When PtCo₃Fe in P2₁/m (-0.75% biaxial strain in the (001) plane) is calculated with r2SCAN, the density of states N(E) averaged over approximately EF ± 0.2 eV is 0.735 states/eV per atom, the spin polarization near EF is -58.31 % and the maximum local spin moment is 2.956 μB.

Experimentally, RuO2 (P42/mnm) has a volume of 10.45 Å³/atom (diffraction). When rutile RuO₂ is calculated with LDA, the mean atomic volume is 10.1 A^3/atom.

When W₃Se₄ in P6₃/m is calculated with PET-OMat-S (machine-learned potential), the softest optical mode frequency at q = 0 (negative if unstable) is 53.49 cm^-1.

We ran HSE06 on Mo₂Ba₂PO₅ in P4/mmm and found that its density of states N(E) averaged over approximately EF ± 0.2 eV is 0.199 states/eV per atom, its VRH shear modulus G is 93.11 GPa, its isotropic Young's modulus in the Voigt–Reuss–Hill (VRH) scheme is 237.1 GPa, its elastic stiffness coefficient c11 is 298.3 GPa, its elastic stiffness coefficient c12 is 152.8 GPa and its elastic stiffness coefficient c13 is 78.80 GPa.

We ran r2SCAN on In₂Mg₂O₅ in P6₃/mmc and found that its VRH shear modulus G is 48.87 GPa, its isotropic Young's modulus in the Voigt–Reuss–Hill (VRH) scheme is 131.7 GPa, its elastic stiffness coefficient c11 is 226.7 GPa, its elastic stiffness coefficient c12 is 152.6 GPa and its elastic stiffness coefficient c13 is 83.75 GPa.

When ReU₃O₁₂ in Im3̄m is calculated with PBEsol, the magnetic moment is 0.05 μB per atom.

We ran HSE06 on Ga₂Ir₂La in P4/nmm and found that its E_f is -0.86 eV atom⁻¹.

When ScAlGe₂O₇ in C2 is calculated with PBEsol, the hole effective mass (harmonic mean over directions) is 3.538 m_e, the VRH shear modulus G is 47.35 GPa, the isotropic Young's modulus in the Voigt–Reuss–Hill (VRH) scheme is 128.8 GPa, the Hill-averaged Poisson ratio is 0.360 and the isotropic aggregate VP is 7.030 km/s.

We ran PBEsol on Pb₄SbAsBr₂ in I4̄m2 and found that its mean atomic volume is 31.2 A^3/atom.

We ran PET-OMAD-S (machine-learned potential) on ZnHgCd₄Te₆ in P3m1 and found that its mean atomic volume is 33.3 A^3/atom.

When C₂H₂Cl₄ in P2₁/c (at 0.5 GPa) is calculated with HSE06+D3(BJ), the calculated minimum direct band gap is 6.688 eV.

When Nb3InN in Cmcm is calculated with HSE06 (remark: without LO-TO splitting), the highest phonon wavenumber at q = 0 (without LO–TO splitting) is 588 cm^-1.